Calculated properties

With r²SCAN, we obtain for hexagonal FeSr$_3$N$_3$ in No. 176 a cell volume per atom of 18.9 Å3/atom.
With r²SCAN, we obtain for tetragonal In$_2$GeSe in No. 122 a cell volume per atom of 29.6 Å3/atom.
With r²SCAN, we obtain for tetragonal SnPbTe$_2$ in No. 123 a cell volume per atom of 33.7 Å3/atom.
Calculations on monoclinic HgCu$_2$GeTeS$_3$ in No. 8 with r²SCAN yield a cell volume per atom of 21.9 Å3/atom.
Calculations on triclinic TiSc$_5$N$_6$ in No. 2 (no spin) with r²SCAN yield a cell volume per atom of 11.0 Å3/atom.
Calculations on monoclinic Bi$_3$SbTe$_6$ in No. 11 with HSE yield a cell volume per atom of 36.5 Å3/atom.
Calculations on monoclinic DySbTe$_3$ in No. 10 with rev-vdW-DF2 yield a cell volume per atom of 33.6 Å3/atom.
With rev-vdW-DF2, we obtain for monoclinic MoNbS$_4$ in No. 6 a cell volume per atom of 18.4 Å3/atom.
With r2SCAN+rVV10, we obtain for tetragonal Ag$_2$Cs$_3$F$_6$ in No. 139 a cell volume per atom of 20.5 Å3/atom.
With r2SCAN+rVV10, we obtain for trigonal Er2AsBr2 in P-3m1, no. 164 a cell volume per atom of 26.9 Å3/atom.
With r2SCAN+rVV10, we obtain for triclinic Sn$_8$Ga$_{32}$BeSb$_{16}$Te$_8$ in No. 1 (no spin) a cell volume per atom of 28.6 Å3/atom.
Calculations on orthorhombic ScTe$_2$ in No. 71 with r2SCAN+rVV10 yield a cell volume per atom of 27.1 Å3/atom.
With r2SCAN+rVV10, we obtain for orthorhombic In$_2$CuSc in No. 63 a cell volume per atom of 19.4 Å3/atom.
Calculations on monoclinic Ge$_2$MoO$_6$ in No. 15 with r2SCAN+U yield a cell volume per atom of 13.2 Å3/atom.
Calculations on hexagonal Bi$_5$TiLa$_3$ in No. 193 with r2SCAN+rVV10 yield a cell volume per atom of 29.5 Å3/atom. Measurements on Bi5TiLa3 (P63/mcm) find a volume of 29.26 Å³/atom (293 K, diffraction).
With r2SCAN+rVV10, we obtain for eta-Zn$_2$Ti$_4$N a cell volume per atom of 13.7 Å3/atom.
Calculations on RhTi7(CO3)16 in P-1 with r²SCAN yield a cell volume per atom of 11.4 Å3/atom.
With r2SCAN+U, we obtain for triclinic VNb$_8$Co$_7$La$_8$Ca$_8$O$_{48}$ in No. 1 a cell volume per atom of 12.4 Å3/atom.
Calculations on triclinic Rb$_2$Se$_2$O$_5$ (rubidium pyroselenite) in No. 1 with r2SCAN+rVV10 yield a cell volume per atom of 19.5 Å3/atom.
Calculations on Mn3FeSi4 in R3 with r²SCAN yield a cell volume per atom of 11.6 Å3/atom.
With r2SCAN+U, we obtain for monoclinic WCoSr2O6 in #12 a cell volume per atom of 12.5 Å3/atom. When WCoSr2O6 (P21/c) is measured, the volume is 12.39 Å³/atom (diffraction).
Calculations on C15 Co$_2$Sc with r²SCAN yield a cell volume per atom of 13.7 Å3/atom. In experiments on it, the volume is 13.63 Å³/atom (diffraction).
With HSEsol, we obtain for tetragonal GaAg$_2$BSe$_4$ in No. 82 a cell volume per atom of 21.3 Å3/atom.
With r2SCANh, we obtain for cubic ordered Ga$_{0.75}$Al$_{0.25}$P in No. 215 a cell volume per atom of 20.2 Å3/atom.
With r²SCAN, we obtain for rhombohedral SnCaF$_6$ in No. 148 a cell volume per atom of 17.1 Å3/atom.
Calculations on cubic Au$_3$Y$_3$Sb$_4$ in No. 220 with r2SCAN+rVV10 yield a cell volume per atom of 24.0 Å3/atom. Experiment gives Au3Y3Sb4 (I-43d) a volume of 23.66 Å³/atom (diffraction).
Calculations on hexagonal FeInO3 in P63/mmc with HSEsol yield a cell volume per atom of 11.4 Å3/atom. Measurements on FeInO3 (P63/mmc) find a volume of 11.67 Å³/atom (296 K, diffraction).
Calculations on trigonal ordered CdTe$_{0.8}$S$_{0.2}$ in No. 156 with r2SCAN+rVV10 yield a cell volume per atom of 32.6 Å3/atom.
Calculations on HfZr4C4 in I4/m with r²SCAN yield a cell volume per atom of 14.5 Å3/atom.
Calculations on tetragonal AlGa$_8$Ag$_{16}$B$_7$Se$_{32}$ in No. 82 with HSE yield a cell volume per atom of 22.4 Å3/atom.
With r²SCAN, we obtain for orthorhombic MgSeO$_4$ (magnesium selenate) in No. 62 a cell volume per atom of 12.4 Å3/atom.
Calculations on orthorhombic Cu$_4$Zr$_3$Si$_4$ in No. 71 with r²SCAN yield a cell volume per atom of 14.8 Å3/atom.